Fe3Al2Si3 (P-1): calculated and measured properties

### Volume
| source | value | notes |
|---|---|---|
| SevenNet-0 (machine-learned potential) | 12.21 Å³/atom | calculated |
| DFT-PBE | 12.28 Å³/atom | calculated |
| r2SCAN+rVV10 | 11.9 Å³/atom | calculated |
| DFT-PBEsol | 11.94 Å³/atom | calculated |
| CHGNet 0.3.0 (machine-learned potential) | 12.33 Å³/atom | calculated |
| the RPA on the volume (on r2SCAN's orbitals) | 12.39 Å³/atom | calculated |
| DFT-r2SCAN | 11.96 Å³/atom | calculated |
| r2SCANh | 11.78 Å³/atom | calculated |
| DFT-HSE06 | 11.76 Å³/atom | calculated |
| lab | 12.54 Å³/atom | 293 K, diffraction |

### Debye temperature
| source | value | notes |
|---|---|---|
| DFT-r2SCAN | 719 K | calculated |
| lab | 640 K | polycrystal, 98% dense, from elastic constants, from ultrasonic sound velocities |

### Band gap
| source | value | notes |
|---|---|---|
| DFT-HSE06 | 1.00 eV | calculated |
| r2SCANh | 0.97 eV | calculated |
| MS2 | 0.59 eV | calculated |
| DFT-r2SCAN | 0.41 eV | calculated |
| PBE0 | 1.69 eV | calculated |
| r2SCAN+rVV10 | 0.41 eV | calculated |
| DFT-PBEsol | 0.23 eV | calculated |
| DFT (LDA) | 0.20 eV | calculated |
| DFT-PBE | 0.23 eV | calculated |
| lab | 0.18 eV | polycrystal, Arrhenius plot of resistivity |